Compound & Space group & Case & measured & Method & Remark & Result \\
\hline
ordered KInI0.5Br2.5 & P1, No. 1 & - & - & PBEsol & - & lattice constant a 7.876 Å; lattice constant b 7.934 Å; lattice constant c 7.988 Å; density 3.807 g/cm³; mean distance to the nearest neighbour 2.874 Å \\
W3Cr2 & P4/mmm & - & - & PET-OMat-S (machine-learned potential) & - & bulk modulus 272 GPa \\
inverse trirutile WV2O6 & - & ε_[100] = +0.75%, uniaxial & unstrained WV2O6 (P42/mnm): volume 10.54 Å³/atom (diffraction) & PET-OMat-S (machine-learned potential) & - & volume 11 Å³ per atom \\
SiGe & P-4m2 & +1.5% biaxial strain in the (100) plane & - & HSE06 & - & volume 22 Å³ per atom \\
Co1 Ir1 Mg1 Zr1 & P-43m, No. 215 & - & - & MS2 & doubtful: it includes the strain energy of another functional's geometry & formation energy -0.5 eV per atom \\
Bi1 C2 Y2 & I4/mmm, No. 139 & - & - & HSE06 & - & volume 20 Å³ per atom \\
Ge4 Ir1 & P3121, No. 152 & biaxially strained by -1.5% in the (0001) plane & - & HISS & - & density of states within about 0.4 eV of the Fermi level 0.153 states/eV per atom; energy relative to the unstrained cell 6.980 meV/atom; mean in-plane stress, positive in tension -4.371 GPa \\
Ag1 Al2 Fe1 Rh4 & P4/mmm, No. 123 & - & - & r2SCAN & - & formation energy -0.6 eV per atom \\
ScCu7O12 & Im-3 & +3% biaxial strain in the (110) plane, other dimensions held & - & r2SCAN & - & mean distance to the nearest neighbour 1.932 Å; shortest distance from O to its first shell of neighbours 1.868 Å; longest distance from O to its first shell of neighbours 1.993 Å \\
In1 Nb3 Ru4 & R-3m, No. 166 & biaxially strained by +0.75% in the (0001) plane & - & r2SCAN & - & strain normal to the (0001) plane -0.683 % \\
Y4STe5 & C2/m & - & - & HISS & doubtful & computed band gap 0.5 eV \\
Nb2 S2 Se4 W1 & P3m1, No. 156 & - & - & rev-vdW-DF2 & - & volume 21 Å³ per atom \\
Ag1 Ga1 O8 S1 Se1 & C2/m, No. 12 & ordering with C2/m symmetry, 100% of pairs unlike & - & SCAN+rVV10 & - & formation energy -1.3 eV per atom \\
Ba5V5O14 & P-3m1 & +1.5% biaxial strain in the (0001) plane & - & r2SCAN & - & net magnetic moment 0.3 μB per atom \\
Ga2 Ni3 Zn3 & Pmmm, No. 47 & - & - & r2SCAN & - & density of states within about 0.2 eV of the Fermi level 0.429 states/eV per atom; shear modulus (Hill average) 42.67 GPa; Young's modulus (Hill average) 116.7 GPa; Poisson's ratio (Hill average) 0.367; longitudinal speed of sound in a polycrystal 4.867 km/s; transverse speed of sound in a polycrystal 2.229 km/s \\
Ge1 In1 S3 & C2/m, No. 12 & external pressure of 1 GPa & - & HSE06+D3(BJ) & - & computed smallest direct gap 1.772 eV \\
Pd1 Sb2 U1 & P4/nmm, No. 129 & - & - & HSE06 & doubtful: it includes the strain energy of another functional's geometry & formation energy -0.8 eV per atom \\
CsBr3 & R-3m & - & CsBr3 (Pnma): formation enthalpy -432.6 kJ/mol (298.15 K, National Bureau of Standards evaluation of measurements) & PET-OMat-S (machine-learned potential) & - & formation energy -1.1 eV per atom \\
Ge1 Mn3 & P63/mmc, No. 194 & ε_[1-100] = +0.8%, uniaxial & unstrained Ge1 Mn3 (D0_22, I4/mmm): saturation moment per atom 0.23 μB (298 K, composition Mn3.4Ge) & PBEsol & - & net magnetic moment 1.1 μB per atom \\
Al1 Mg1 N1 O1 & Pmc21, No. 26 & - & - & LAK & - & hole mass (harmonic mean over directions) 1.514 m_e \\
Sc2RuAu & Fm-3m & - & - & optB86b-vdW & - & computed band gap 0.0 eV \\
Cd1 Mg1 S6 Zn4 & P3m1, No. 156 & - & - & PBEsol & - & volume 21 Å³ per atom \\
layered LiCoO2 & R-3m & - & formation enthalpy -679.6 kJ/mol (powder, 300 K) & LDA & doubtful: it includes the strain energy of another functional's geometry & formation energy -1.8 eV per atom \\
Gd3 Hf1 O1 & P-4m2, No. 115 & - & - & PBEsol+U & - & density of states within about 0.4 eV of the Fermi level 0.904 states/eV per atom; largest spin moment on one atom 6.989 μB \\
Sc2In2P3F3 & C2 & -3% uniaxial strain along [010] & - & HSE06 & - & lattice constant a 11.81 Å; lattice constant b 5.742 Å; lattice constant c 6.996 Å; density 3.815 g/cm³; mean distance to the nearest neighbour 2.257 Å; shortest distance from P to its first shell of neighbours 2.437 Å \\
Al2 As3 Ga1 & P3m1, No. 156 & - & - & r2SCAN & - & shear modulus (Hill average) 45.87 GPa; Young's modulus (Hill average) 114.4 GPa; Poisson's ratio (Hill average) 0.247; Vickers hardness (empirical estimate) 6.927 GPa; longitudinal speed of sound in a polycrystal 5.683 km/s \\
Br1 I2 Pt1 & C2/c, No. 15 & biaxially strained by +2% in the (001) plane & - & HSE06 & - & computed band gap 1.1 eV \\
Bi2 Mg1 O6 & P-31m, No. 162 & - & - & rSCAN & - & formation energy -1.3 eV per atom \\
K2 O7 Sb2 Sr1 & I4/mmm, No. 139 & - & - & MS2 & - & volume 14 Å³ per atom \\
ordered Ga1.5Al1.5N2As & P3m1, No. 156 & - & - & HSE06 & doubtful: it includes the strain energy of another functional's geometry & formation energy -0.6 eV per atom \\
Cl4 Si1 & I-43m, No. 217 & - & - & HSE06+D3 & - & onset of strong absorption (10 per μm) 7.979 eV; reflectance at 589 nm 4.268 %; refractive index at 589 nm 1.521; extinction coefficient at 589 nm 0.000; refractive index at 193 nm 1.704; extinction coefficient at 193 nm 0.000 \\
Ge1 Ti1 Zr1 & P-62m, No. 189 & - & - & PBEsol & - & density of states within about 0.2 eV of the Fermi level 0.655 states/eV per atom \\